First-principles data

Q: What does DFT (LDA) give for a neutral Cr interstitial in CrF3 (space group R-3c) (32-atom cell)?
A: The net spin moment of the cell is 30 μB and the largest spin moment on one atom is 3.642 μB.

Task: estimate the DFT-PBE result for a neutral V_{Ni} center in Al₃FeCo₂Ni₂ (space group I4mm, No. 107) (32-atom cell, chemical potentials of the pure elements) (remark: doubtful: it includes the strain energy of another functional's geometry).
Answer: formation energy 1.21 eV

Q: What does DFT-PBE give for a neutral Cᵢ center in vanadium(II) fluoride (VF₂) (space group P4₂/mnm, No. 136) (supercell size: 24 atoms)?
A: The largest shift of a host atom is 1.899 Å.

Q: What does DFT-PBE give for a neutral Oᵢ center in β-strontium disilicide (space group I4₁/amd, No. 141) (Sr-rich case, periodic cell with 30 atoms)?
A: The formation energy is -3.10 eV.

Q: What does SevenNet-l3i5 (machine-learned potential) give for the (100) surface plane of magnesium orthostannate (Mg₂SnO₄) (space group Pbam, No. 55) (film thickness 7.8 Å)?
A: The surface energy is 1.42 J/m².

Q: What does PBE+D3 give for the (10-10) surface of wurtzite ZnS (space group P63mc) (9.8 Å film) (remark: doubtful: it includes the strain energy of another functional's geometry)?
A: The surface energy is 0.64 J/m².

Task: estimate the non-SCC DFTB+LJ (tight binding) result for an O_{C} center in a sheet of carbon (C) (substituted fraction x = 1/32).
Answer: calculated widest gap near the Fermi level 0.261 eV and calculated gap between filled and empty levels 0.000 eV

Task: estimate the DFT (r2SCAN) result for a neutral V_{N} center (site 1 of 4) in CrMoN₂ (space group P3m1, No. 156) (32-atom cell, chemical potentials of the pure elements) (remark: doubtful: it includes the strain energy of another functional's geometry).
Answer: formation energy 1.21 eV

Q: What does optB88-vdW give for Ni3PtGe2Si2 (space group Pm)?
A: The density of states within about 0.4 eV of the Fermi level is 0.327 states/eV per atom and the energy of mixing from Ni2GeSi and Pt2GeSi in the P21/m structure is 2.004 meV/atom.

Task: estimate the r²SCAN+D3(BJ) result for Mg3ICl5 (space group P31m).
Answer: shear modulus (Hill average) 10.59 GPa, Young's modulus (Hill average) 26.95 GPa, energy of mixing from MgI2 and MgCl2 in the P-3m1 structure 23.02 meV/atom and Poisson's ratio (Hill average) 0.273

Q: What does DFT (LDA) give for a sheet of Sb2Te3 (space group R-3m) (3 layers)?
A: The ionization potential is 4.83 eV.

Q: What does DFT (r2SCAN) give for Co₄Pd₃(100) surface (space group C2/m, No. 12) (film thickness 15.6 Å)?
A: The net magnetic moment is 1.25 μB per atom.

Q: What does DFT-PBE give for a (111) film of YIn₃ (with a thickness of about 11 Å)?
A: The lattice constant a is 6.582 Å, the mean distance to the nearest neighbour is 3.218 Å and the height between the outermost atoms is 8.405 Å.

Q: What does DFT (r2SCAN) give for a (001) film of hafnium oxide (HfO₂) (ca. 10 Å thick, outermost oxygen exchanged for sulfur)?
A: The electron affinity is 4.19 eV.

Q: What does DFT-PBEsol give for CoAu₃Cu₂Sn₆(101̄0) surface (space group P3̄m1, No. 164) (film thickness 3.6 Å)?
A: The surface energy is 0.78 J/m².

Task: estimate the DFT-PBE result for YInN₂(100) surface (space group P4/nmm, No. 129) (film thickness 3.4 Å).
Answer: electron affinity 3.36 eV

Task: estimate the PET-MAD-S 1.6 (machine-learned potential) result for a neutral As vacancy in CuPt-ordered Ga2AsSb (space group R3m) (28-atom cell, from the pure elements).
Answer: formation energy 3.01 eV

Task: estimate the DFT-PBEsol result for SnPb₃Se₄ (space group Pm3̄m, No. 221) (remark: doubtful: the result may have an error that comes from the set-up or the analysis).
Answer: shear modulus (Hill average) 29.90 GPa, Young's modulus (Hill average) 75.93 GPa, Poisson's ratio (Hill average) 0.270, longitudinal speed of sound in a polycrystal 3.472 km/s, transverse speed of sound in a polycrystal 1.950 km/s and elastic Debye temperature 213.1 K

Task: estimate the DFT-PBE result for an Al_{Pb} center in PbGe (space group F4̄3m, No. 216) (25% Al substitution).
Answer: density of states within about 0.4 eV of the Fermi level 0.337 states/eV per atom

Task: estimate the DFT-PBE result for rock-salt zirconium nitride.
Answer: volume 12.0 Å³ per atom
Experimentally, ZrN (Fm-3m) has a volume of 11.99 Å³/atom (diffraction).

Task: estimate the DFT (r2SCAN) result for a neutral V_{Cd} center (site 4 of 6) in Cd₃SSe₂ (space group Cm, No. 8) (supercell size: 36 atoms).
Answer: mean outward shift of the defect site's first shell of neighbours -0.142 Å and largest shift of a host atom 0.228 Å

Task: estimate the DFT-PBEsol result for 2H-silicon carbide(101̄0) surface (space group P6₃mc, No. 186) (10.7 Å film with H-terminated surfaces).
Answer: calculated band gap 2.58 eV
As measured, bulk SiC (2H, P63mc) has a band gap of 3.2 eV.

Task: estimate the DFT-PBE result for a neutral V_{Pt} center in Rb₂PtS₂ (space group Immm, No. 71) (supercell size: 35 atoms).
Answer: calculated gap between filled and empty levels 0.000 eV

Q: What does DFT (LDA) give for a neutral Ga_{Se} center in ordered GaTe₀.₅Se₀.₅ (space group P6̄m2, No. 187) (32-atom cell, chemical potentials of the pure elements) (remark: doubtful: it includes the strain energy of another functional's geometry)?
A: The formation energy is 2.36 eV.

Task: estimate the DFT-PBEsol result for SnSi3Ge4 (space group P-43m).
Answer: energy of mixing from SiGe and SnGe in the F-43m structure 35.95 meV/atom

Task: estimate the DFT-PBE result for pyrite-type CdSe₂(001) surface (space group Pa3̄, No. 205) (film thickness 6.7 Å).
Answer: calculated smallest direct gap 1.155 eV

Task: estimate the optB88-vdW result for a Sn_{In} center in InAlO₃ (space group R32, No. 155) (substituted fraction x = 1/8) (remark: doubtful: it includes the strain energy of another functional's geometry).
Answer: substitution energy 1.50 eV

Task: estimate the rSCAN result for Heusler LiPd₂Ge (space group Fm3̄m, No. 225).
Answer: density of states within about 0.4 eV of the Fermi level 0.440 states/eV per atom

Task: estimate the DFT-PBEsol result for a sheet of GeIn₂Te₄.
Answer: work function 5.17 eV

Task: estimate the DFT-PBEsol result for Zn₂Al₃ (space group Immm, No. 71).
Answer: density of states within about 0.2 eV of the Fermi level 0.353 states/eV per atom

Q: What does DFT (r2SCAN) give for a neutral V_{Zr} center in α-zirconium monosilicide (supercell size: 32 atoms)?
A: The density of states within about 0.4 eV of the Fermi level is 0.378 states/eV per atom.

Task: estimate the rVV10 result for a Br_{S} center (site 1 of 4) in Zr₃PtS₄Te₄ (space group Pm, No. 6) (substituted fraction x = 1/8).
Answer: density of states within about 0.4 eV of the Fermi level 0.273 states/eV per atom